Calculated properties

Calculations on TaNb [Pmm2] with DFT (r2SCAN) yield a volume of 18.0 A^3/atom.

With DFT (r2SCAN), we obtain for Ba2WTiO6 [Fm-3m] a density of states within about 0.2 eV of the Fermi energy of 0.294 states/eV per atom.

Calculations on AgAu3In4O8 [R-3m] with DFT (PBEsol) yield a calculated Eg^dir of 0.151 eV.

Calculations on VNi7 [Fm-3m] ((001) biaxial strain, ε∥ = +3%, ε⊥ = 0) with DFT (LDA) yield a density of states within about 0.2 eV of the Fermi energy of 1.389 states/eV per atom, a spin polarization near EF of -26.98 % and a highest spin magnetic moment among all atomic sites of 0.406 μB.

With r²SCAN+rVV10, we obtain for zirconium trisulfide [P2_1/m] (-0.75% [001] uniaxial strain) a harmonic average of the effective mass of holes over crystal directions of 0.721 m₀. Experimentally, unstrained ZrS3 (P21/m) has a hole mass of 0.49 m_e (along a, nano-ARPES).

Calculations on IrHgSe4 [P2/m] (at the lattice parameters of IrHgS4) with DFT (r2SCAN) yield a density of states within about 0.2 eV of the Fermi energy of 0.406 states/eV per atom.

With r²SCAN+D3(BJ), we obtain for neon [Fm-3m] (remark: doubtful: two programs disagree under rVV10) a harmonic average of the effective mass of holes over crystal directions of 5.444 m₀.

Calculations on Ni2In-type strontium fluoride (under an applied pressure of 6 GPa) with DFT (PBEsol) yield a strong-absorption edge at α = 10 × 10⁴ cm⁻¹ of 7.641 eV, a R(589 nm) of 6.117 %, a RI at 589 nm of 1.657, a k (589 nm) of 0.000, a RI at 193 nm of 1.851 and a k (193 nm) of 0.002. Measurements on SrF2 (Fm-3m) at ambient pressure find a refractive index of 1.459 (at 300 nm).

With HISS, we obtain for Ti2MnNi2CoAl2 [P-4m2] a calculated E_gap of 0.00 eV.

Calculations on CuGaSnSe4 [I-4] with DFT (r2SCAN) yield an electron effective mass of 0.13 m₀.

With PET-OMat-S (machine-learned potential), we obtain for W7Ge [I4/mmm] a K0 of 270 GPa.

With DFT (PBEsol), we obtain for Li4CuBr5 [R3m] (-1% [11-20] uniaxial strain) an electron effective mass of 0.33 m₀.

Calculations on Fe7Pt9 [I4/mmm] with DFT (r2SCAN) (remark: not the ground state) yield a volume of 14.2 A^3/atom.

With DFT (r2SCAN), we obtain for CaCu2In2S5 [P1] a formation enthalpy of -0.90 eV/atom.

Calculations on Sn2S3Se [P1] with rev-vdW-DF2 yield a volume of 24.3 A^3/atom.

Calculations on Nb8Ru3Zn [P4/mmm] with DFT (r2SCAN) yield a frequency of the lowest Γ-point optical mode (negative values denote imaginary frequencies) of 44.75 cm⁻¹.

Calculations on ScTi3Co8 [R3m] with MACE-MPA-0 (machine-learned potential) yield a formation enthalpy of -0.31 eV/atom.

With HSE06+D3, we obtain for C5H5Cl3Hf [P21/m] (at 1.5 GPa) a volume of 13.8 A^3/atom.

With r²SCAN+D3(BJ), we obtain for C8H28F6N2O4V2 [P-1] (under an applied pressure of 2 GPa) (remark: without LO-TO splitting) a top zone-centre optical mode of 3330 cm⁻¹.

Calculations on NbMoTi6 [P4/mmm] with MACE-MPA-0 (machine-learned potential) yield a volume of 16.8 A^3/atom.

Calculations on SrAg2GeS3Se [P21] with optB88-vdW (remark: doubtful: it includes the strain energy of another functional's geometry) yield a formation enthalpy of -0.86 eV/atom.

Calculations on silver tricyanomethanide [Ima2] (under an applied pressure of 4 GPa) with MS1 yield a calculated Eg^dir of 3.708 eV.

With DFT (PBEsol), we obtain for Au2AlGaSSe3 [P1] (remark: doubtful: two programs disagree under PBEsol) an electron effective mass of 0.33 m₀.

With rev-vdW-DF2, we obtain for B2NSb [R3m] a density of states within about 0.2 eV of the Fermi energy of 0.146 states/eV per atom.